Calculated properties

crystal & space group & case & functional & remark & result & expt. \\
\hline
Rb$_2$ZnI$_3$Cl & Immm, #71 & - & LDA & - & lowest zone-center optical phonon frequency (negative if imaginary) 29.40 cm⁻¹ & - \\
Ca$_2$LaS$_3$ & P$\bar{3}$m1, #164 & - & r2SCAN+SOC & - & electronic density of states near the Fermi level (within about 0.2 eV) 0.272 states/eV per atom & - \\
HfZr$_2$SiO$_8$ & I$\bar{4}$2m, #121 & - & PBEsol & - & calculated energy band gap 4.05 eV & - \\
HfGe & Fm$\bar{3}$m, #225 & - & PBEsol & doubtful: two programs disagree under PBEsol & bulk resistivity at room temperature 33.0 μΩ·cm & HfGe (Pnma): resistivity = 160 μΩ cm (polycrystal, 293 K, four-probe) \\
Zr$_6$BSi$_2$ & P$\bar{6}$2m, #189 & using the Ti$_6$BSi$_2$ cell parameters & BLYP & - & electronic density of states near the Fermi level (within about 0.2 eV) 0.831 states/eV per atom & - \\
KRhSe$_2$ & R3m, #160 & biaxially strained by -1.5% in the (0001) plane & PBEsol & - & calculated energy band gap 0.72 eV & - \\
Mg$_2$NiO$_3$ & Immm, #71 & uniaxial strain ε = -1.5% along [100] & PBEsol & - & mean atomic volume 9.1 Å³/atom & - \\
LaGaF$_6$ & Fm$\bar{3}$m, #225 & - & r2SCAN & - & mean atomic volume 18.8 Å³/atom & - \\
Rh2O3(II)-type Ga$_2$O$_3$ & - & biaxially strained by +2% in the (100) plane & r2SCAN+D3(BJ)-ATM & - & direction-averaged optical dielectric constant 4.275; zero-frequency electronic refractive index (directional average) 2.068 & unstrained Ga2O3 (β, C2/m): electronic permittivity = 3.6, refractive index = 1.89 \\
SrPbTi$_2$SnO$_8$ & Cm, #8 & - & SCAN0 & - & calculated energy band gap 4.60 eV & - \\
YLu3B4 & Cm & - & PBEsol & - & enthalpy of formation -0.43 eV/atom & - \\
Zr$_2$WS$_2$Se$_4$ & P3m1, #156 & - & GFN1-xTB (tight binding) & doubtful: it relaxed to a cell whose proportions differ from the given one's by over 8% & lowest zone-center optical phonon frequency (negative if imaginary) -82.25 cm⁻¹ & - \\